| Crystal | Space group | experiment | Functional | Result |
|---|---|---|---|---|
| O7 P2 Th1 | R-3, rhombohedral | - | DD-r2SCANH with spin-orbit coupling | calculated band-gap energy 9.8 eV |
| H4 N1 Ti3 | R-3m, rhombohedral | - | DFT-r2SCAN | atomic volume 8 Å3/atom |
| Ga1 O6 Sr2 Ta1 | I4/m, tetragonal | volume = 12.27 Å³/atom (298 K, diffraction) | DFT-r2SCAN | atomic volume 12 Å3/atom |
| PbSn2ClF5 | Cm | - | r2SCAN+rVV10 | formation energy -2.3 eV per atom |